{"compound": "HfCoCuAl", "space_group": "Pmm2", "method": "hybrid DFT (HSE06)", "remark": "doubtful: it includes the strain energy of another functional's geometry", "formation enthalpy [eV per atom]": 0.06}
{"compound": "Sr3BeN2O", "space_group": "P4/mmm, tetragonal", "method": "DFT (r2SCAN)", "D_calc [g/cm³]": 4.343, "average distance from each atom to its closest neighbor [angstrom]": 2.096, "length of lattice vector a [angstrom]": 3.777, "length of lattice vector c [angstrom]": 8.467, "d_avg (Sr site to first-shell neighbours) [angstrom]": 2.653}
{"compound": "Ba2GeS2Se2", "space_group": "P2_1/m, monoclinic", "method": "DFT (r2SCAN)", "average high-frequency dielectric constant": 4.925, "long-wavelength index of refraction (isotropic average)": 2.219}
{"compound": "B19 MoRh", "system": "+3% shear deformation between [100] and [001]", "method": "DFT (r2SCAN)", "remark": "without LO-TO splitting", "ω_max(Γ) [1/cm]": 229}
{"compound": "Ca2LaTaO6", "space_group": "R-3, rhombohedral", "system": "P = 10 GPa", "method": "DFT (PBEsol)", "remark": "without LO-TO splitting", "ω_max(Γ) [1/cm]": 806}
{"compound": "coesite (SiO2)", "system": "+2.4% (100) biaxial strain", "method": "PET-OMAD-S (machine-learned potential)", "cell volume per atom [A^3/atom]": 12.0, "experimental value": "unstrained SiO2 (C2/c): volume = 12.71 Å³/atom (diffraction)"}
{"compound": "TiSi2C3", "space_group": "P3m1, trigonal", "method": "SCAN", "cell volume per atom [A^3/atom]": 11.2}
{"compound": "Ca2Ga3Al", "space_group": "Cm, monoclinic", "method": "hybrid DFT (HSE06)", "formation enthalpy [eV per atom]": -0.48}